Calculated properties

formula & symmetry & system & functional & remark & result & lab value \\
\hline
orthorhombic Sn$_3$Ge$_2$Si & Imm2 & - & PBEsol & - & volume 27.8 Å³/atom & - \\
AuZn3 & Pm-3m & on the lattice of AuCu3 & PBEsol & - & average Fermi velocity 13.86 10⁵ m/s & - \\
C15 Cr$_2$Nb & - & (001) plane strained biaxially by -1.2% & PET-OMAD-S (machine-learned potential) & - & volume 13.5 Å³/atom & unstrained Cr2Nb (Fd-3m): volume 14.13 Å³/atom (diffraction) \\
tetragonal PZT 50/50 (Pb$_2$ZrTiO$_6$) & I4mm & (100) plane strained biaxially by +2% & HSEsol & - & theoretical energy band gap 3.13 eV & - \\
SnGeSi6 & Pm & - & PBEsol & - & length of lattice vector a 6.849 angstrom; b-axis lattice constant 3.959 angstrom; length of lattice vector c 6.862 angstrom; density 3.406 g/cm³; average nearest-neighbor distance 2.383 angstrom; cell angle beta (conventional cell) 109.5 ° & - \\
trigonal CuMgSrP$_2$ & P3m1 & - & PBEsol & - & formation energy per atom -0.66 eV atom⁻¹ & - \\
tetragonal MgKSb & P4/nmm & (001) plane strained biaxially by -1% & PET-OMat-S (machine-learned potential) & - & strain energy per atom 1.026 meV per atom; mean in-plane normal stress in the tension-positive convention -0.514 GPa & - \\
hexagonal CuCaP & P6$_3$/mmc & (0001) plane strained biaxially by +0.75% & PBEsol & - & density of states N(E) averaged over approximately E$_F$ ± 0.2 eV 0.074 states/eV per atom; strain energy per atom 1.266 meV per atom; mean in-plane normal stress in the tension-positive convention 1.616 GPa & - \\
Ge4STe3 & Pm & +1% uniaxial strain along [001] & rev-vdW-DF2 & - & length of lattice vector a 4.308 angstrom; b-axis lattice constant 4.117 angstrom; length of lattice vector c 12.03 angstrom; density 5.506 g/cm³; average nearest-neighbor distance 2.714 angstrom; distance from sulfur to the closest atom in its first coordination shell 2.489 angstrom & - \\
rhombohedral Sn$_2$Li$_2$C$_3$ & R3m & - & SevenNet-l3i5 (machine-learned potential) & - & G$_{VRH}$ 34.27 GPa; E$_{Hill}$ 90.33 GPa; elastic stiffness constant C$_{11}$ 135.9 GPa; elastic stiffness constant C$_{12}$ 83.33 GPa; elastic stiffness constant C$_{13}$ 34.13 GPa; elastic stiffness constant C$_{33}$ 168.8 GPa & - \\
cubic Ga$_4$Mn & Im$\bar{3}$m & (001) plane strained biaxially by +1.2% & MACE-MPA-0 (machine-learned potential) & - & strain energy per atom 2.166 meV per atom; mean in-plane normal stress in the tension-positive convention 1.587 GPa & - \\
tetragonal GaGeSbTe$_4$ & I$\bar{4}$m2 & - & PBEsol & - & density 6.448 g/cm³; average nearest-neighbor distance 2.891 angstrom; length of lattice vector a 5.900 angstrom; length of lattice vector c 11.46 angstrom; average distance from the Ga site to its 6 nearest neighbors 2.910 angstrom & - \\
trigonal Rh$_3$Mo$_2$ & P$\bar{3}$m1 & - & r²SCAN & - & density of states N(E) averaged over approximately E$_F$ ± 0.2 eV 1.277 states/eV per atom & - \\
trigonal GeSSe & P3m1 & - & PET-OMAD-S+D3(BJ) (machine-learned potential) & without LO-TO splitting & highest phonon wavenumber at q = 0 (without LO–TO splitting) 356 cm⁻¹ & - \\
Si5C4Ge & I-4 & +0.5% biaxial strain in the (001) plane & HSE06@PBE & - & theoretical energy band gap 1.63 eV & - \\
orthorhombic IrWNb$_2$O$_8$ & Cmm2 & - & PBE & - & volume 11.6 Å³/atom & - \\
trigonal Mo$_3$NbN$_4$ & P$\bar{3}$m1 & - & PBEsol & - & density of states N(E) averaged over approximately E$_F$ ± 0.2 eV 0.457 states/eV per atom & - \\
rhombohedral indium monotelluride (InTe) & R3m & at the lattice parameters of InSe & LDA & without LO-TO splitting & highest phonon wavenumber at q = 0 (without LO–TO splitting) 253 cm⁻¹ & - \\
tetragonal SnGeP$_2$ & I$\bar{4}$2d & - & PBEsol & - & density of states N(E) averaged over approximately E$_F$ ± 0.2 eV 0.321 states/eV per atom & - \\
tetragonal Ga$_8$Zr & I4/mmm & - & PET-OMAD-S (machine-learned potential) & without LO-TO splitting & highest phonon wavenumber at q = 0 (without LO–TO splitting) 161 cm⁻¹ & - \\
orthorhombic CdMg$_3$F$_8$ & Cmmm & [100] axis strained uniaxially by +3% & vdW-DF & - & theoretical direct band gap 5.492 eV & - \\
monoclinic TiZr$_2$HfO$_8$ & Pm & (100) plane strained biaxially by -2.25% & PBEsol & - & strain energy per atom 14.08 meV per atom; mean in-plane normal stress in the tension-positive convention -8.956 GPa & - \\
MgCoGeO4 & Imma & - & PBEsol & - & net magnetic moment μ 0.00 μ_B/atom & - \\
trigonal SnTiS$_3$Se & P3m1 & - & rVV10 & - & softest optical mode frequency at q = 0 (negative if unstable) 25.02 cm⁻¹ & - \\
Se & Pm-3m & +2.4% biaxial strain in the (001) plane & r2SCAN+D3(BJ) & - & density of states N(E) averaged over approximately E$_F$ ± 0.2 eV 0.491 states/eV per atom; mean in-plane normal stress in the tension-positive convention 3.486 GPa & - \\
ThCr2Si2-type Pd$_2$BaAs$_2$ & - & initial structure: I4/mmm & PBE & - & volume 22.0 Å³/atom & - \\
orthorhombic Ag$_3$Sb & Pmm2 & shear strain of +3% between the [001] and [010] directions & r²SCAN & - & average nearest-neighbor distance 2.891 angstrom; distance from silver to the closest atom in its first coordination shell 2.870 angstrom; first-shell Ag bond distance (max.) 3.242 angstrom & - \\
4H-zinc(II) sulfide & P6$_3$mc & - & LDA & - & volume 18.7 Å³/atom & volume 19.81 Å³/atom (4-layer polytype, diffraction) \\
CuZn2ScSe4 & I-42m & -2% biaxial strain in the (001) plane & PBE & - & strain energy per atom 3.806 meV per atom & - \\
trigonal Ge$_2$As$_2$Te$_5$ & P$\bar{3}$m1 & (0001) plane strained biaxially by +3% & rev-vdW-DF2 & - & out-of-plane strain normal to (0001) -3.236 % & - \\
monoclinic AlGaS$_3$ & Cc & (001) plane strained biaxially by +0.75% & PBE0@PBE & - & theoretical direct band gap 4.076 eV & - \\
hexagonal AlPtY & P$\bar{6}$2m & at the lattice parameters of YPtIn & WC & - & density of states N(E) averaged over approximately E$_F$ ± 0.2 eV 0.714 states/eV per atom & - \\